Simulation summary

Task: estimate the PBE+U result for Rb2VMo3O12 [No. 5].
Answer: highest spin moment of any atom 0.980 μ_B

Task: estimate the PET-OMAD-S+D3(BJ) (machine-learned potential) result for ZrSiC2 [P63mc] (+1.2% biaxial strain in the (0001) plane).
Answer: elastic strain energy 3.519 meV per atom and average in-plane stress (σ_xx + σ_yy)/2 (tensile > 0) 3.528 GPa

Task: estimate the MACE-MPA-0 (machine-learned potential) result for CdMgGa4O8 [No. 216] (remark: without LO-TO splitting).
Answer: highest phonon wavenumber at q = 0 (without LO–TO splitting) 701 cm-1

Task: estimate the DFT-PBE result for 2H-SiC [No. 186] (biaxial ε_∥ = -0.75%, (0001) plane).
Answer: a-axis length 3.067 Å, lattice parameter c 5.078 Å, calculated density 3.220 g/cm3, mean distance to the closest neighbouring atom 1.881 Å, shortest C–neighbor distance in the first coordination shell 1.881 Å and maximum first-shell bond length around carbon 1.904 Å
In the lab, unstrained SiC (2H wurtzite, P63mc) shows a density of 3.2 g/cm³ (single crystal, X-ray density, X-ray diffraction). In the lab, unstrained SiC (α, wurtzite, P63mc) shows a = 3.081, c = 5.039 Å.

Q: What does PET-MAD-S 1.6 (machine-learned potential) give for Nb2AgCu [No. 99]?
A: The volume is 16.5 Å³ per atom.

Q: What does PET-MAD-S 1.6 (machine-learned potential) give for beta-MoGe2?
A: The volume is 15.0 Å³ per atom.
Measurements on MoGe2 (Pnma) find a volume of 15.65 Å³/atom (diffraction).

Task: estimate the DFT-PBE result for alpha-PbO2-type SnO2 [No. 60] (remark: doubtful: it includes the strain energy of another functional's geometry).
Answer: ΔH_f -1.61 eV/atom
In experiments on SnO2 (tetragonal, P42/mnm), the formation enthalpy is -580.7 kJ/mol, or -2.006 eV/atom (298 K).

Q: What does DFT-r2SCAN give for GeSi11 [No. 25] (remark: doubtful)?
A: The effective mass of electrons is 0.26 m₀.